Computed values

Formula, Symmetry, Case, experimental value, Method, Remark, Result
strontium copper manganese germanide SrCuMnGe2, #22, "chemically ordered, I-4m2", -, GGA-PBEsol, -, magnetic moment per atom 0.65 μ_B/atom
magnesium mercury selenide Mg3Hg4Se7, #160, -, -, r²SCAN, -, Voigt–Reuss–Hill shear modulus 14.99 GPa; Young's modulus (Voigt–Reuss–Hill average) 40.88 GPa; C11 74.67 GPa; C12 39.52 GPa; C13 34.82 GPa; C33 79.86 GPa
Cs3Rb2CuBiSb, #160, -, -, PET-OMat-S (machine-learned potential), -, ΔEf -0.32 eV atom⁻¹
Rb2SI4, I4/mmm, -, -, rSCAN, -, electron effective mass m* 0.54 m0
HfTiAsSb, P63mc, -, -, HSE, -, lowest optical phonon frequency at Γ (imaginary shown as negative) 72.04 cm^-1
Lu3PdNi2 intermetallic, #123, (100) plane strained biaxially by +2%, -, MACE-MPA-0 (machine-learned potential), -, mean atomic volume 19.4 Å^3/atom
nickel zinc silicide Ni9ZnSi2, #123, -, -, PET-OMat-S (machine-learned potential), -, C44 121.9 GPa; Voigt-Reuss-Hill Poisson ratio ν_VRH 0.310; polycrystalline longitudinal elastic wave velocity vl 6.248 km/s; polycrystalline transverse sound velocity 3.281 km/s; θD from elastic constants 492.4 K
Co2PdAl4 intermetallic, #44, -, -, GGA-PBEsol, -, lowest optical phonon frequency at Γ (imaginary shown as negative) 71.93 cm^-1
orthorhombic potassium aluminate, -, (001) plane strained biaxially by +0.8%, "unstrained KAlO2 (Pbca): volume = 14.35 Å³/atom (300 K, diffraction)", MACE-MPA-0+D3(BJ) (machine-learned potential), -, mean atomic volume 14.6 Å^3/atom
C22H18B2, #14, under 4 GPa pressure, -, DFT-LDA, -, calculated lowest direct band-gap energy E_dir 1.950 eV
lutetium arsenate, #125, -, LuAsO4 (I41/amd): volume = 12.53 Å³/atom (diffraction), SevenNet-l3i5 (machine-learned potential), -, mean atomic volume 11.3 Å^3/atom
PdIn2 intermetallic, #140, -, -, TM, -, mean atomic volume 20.0 Å^3/atom
post-perovskite Mn2O3, Cmcm, -, -, DFT-LDA, -, magnetic moment per atom 1.52 μ_B/atom
zirconium palladium silicide Zr4PdSi4, #12, -, -, PET-OMat-S (machine-learned potential), without LO-TO splitting, highest Γ-point phonon frequency 406 cm^-1
TaMnPd6 intermetallic, #123, -, -, GGA-PBEsol, -, magnetic moment per atom 0.56 μ_B/atom
RbV2S2O, #123, in the CsV2S2O lattice, -, GGA-PBEsol, -, magnetic moment per atom 0.00 μ_B/atom
Zr4N4BrClI2, Ama2, -, -, PET-OMat-S+D3(BJ) (machine-learned potential), -, mean atomic volume 22.5 Å^3/atom
Pt2CoAl4, P4/mmm, -, -, WC, -, mean density of states in a window of roughly ±0.2 eV centred on EF 0.447 states/eV per atom; spin polarisation of the electronic states near the Fermi level -18.38 %; maximum local spin moment 1.020 μB
Pt5Zn intermetallic, #123, -, -, GGA-PBEsol, -, mean density of states in a window of roughly ±0.2 eV centred on EF 1.257 states/eV per atom; Voigt–Reuss–Hill shear modulus 68.82 GPa; Young's modulus (Voigt–Reuss–Hill average) 189.5 GPa; C11 402.4 GPa; C12 162.0 GPa; C13 217.8 GPa
HfRh5Ni2 intermetallic, #139, -, -, PET-OMat-S (machine-learned potential), -, Voigt–Reuss–Hill shear modulus 98.59 GPa; Young's modulus (Voigt–Reuss–Hill average) 255.9 GPa; C11 308.2 GPa; C12 160.1 GPa; C13 171.3 GPa; C33 279.2 GPa
bismuth nickelate, #160, -, "BiNiO3 (P-1): ordered moment = 1.76 μB (for Ni, 5 K, neutron powder diffraction)", optB88-vdW, -, mean density of states in a window of roughly ±0.2 eV centred on EF 0.394 states/eV per atom; spin polarisation of the electronic states near the Fermi level -19.66 %; maximum local spin moment 0.214 μB
cristobalite-type germanium dioxide, #92, "under uniaxial strain of -2.4% in the [110] direction, other dimensions fixed", -, r²SCAN, -, electron effective mass m* 0.44 m0
IrRuZnGa intermetallic, #216, (110) plane strained biaxially by +1%, -, CHGNet 0.3.0 (machine-learned potential), -, energy difference ΔE with respect to the unstrained lattice 1.432 meV/atom; average in-plane stress (tensile positive) 1.572 GPa
ZrMn2Zn3, P4/mmm, -, -, r2SCAN-L, -, magnetic moment per atom 0.00 μ_B/atom
samarium manganese germanide SmMn2Ge2, #139, -, -, PBEsol+U, -, calculated band gap 0.00 eV
Cu2CrGeSe4, I-42m, -, -, HSE, -, maximum local spin moment 3.680 μB
lithium lutetium chloride LiLuCl4, #88, (100) plane strained biaxially by +1.2%, -, MACE-MPA-0 (machine-learned potential), -, energy difference ΔE with respect to the unstrained lattice 1.297 meV/atom; average in-plane stress (tensile positive) 0.792 GPa
MnTl12, Im-3, -, -, DFT-LDA, -, mean density of states in a window of roughly ±0.4 eV centred on EF 0.588 states/eV per atom; spin polarisation of the electronic states near the Fermi level -17.10 %; maximum local spin moment 3.850 μB
B2 titanium aluminide, -, -, -, r²SCAN, doubtful: the cell is unstable against strain in DFT, C11 103.3 GPa; C12 129.2 GPa; C44 80.08 GPa
B2 NiTi, Pm-3m, at 16 GPa, -, vdW-DF-cx, -, reflectance R at λ = 589 nm 30.05 %; 589 nm refractive index 2.503; k at 589 nm 1.429; 193 nm refractive index 0.717; k at 193 nm 2.343
Ca2Pd3AgGa4 intermetallic, #115, (001) plane strained biaxially by +0.5%, -, mBEEF, -, mean density of states in a window of roughly ±0.2 eV centred on EF 0.509 states/eV per atom
Ga2TeSe, #156, -, -, HSE06+D3, -, C33 20.87 GPa; C44 5.93 GPa; Voigt-Reuss-Hill Poisson ratio ν_VRH 0.234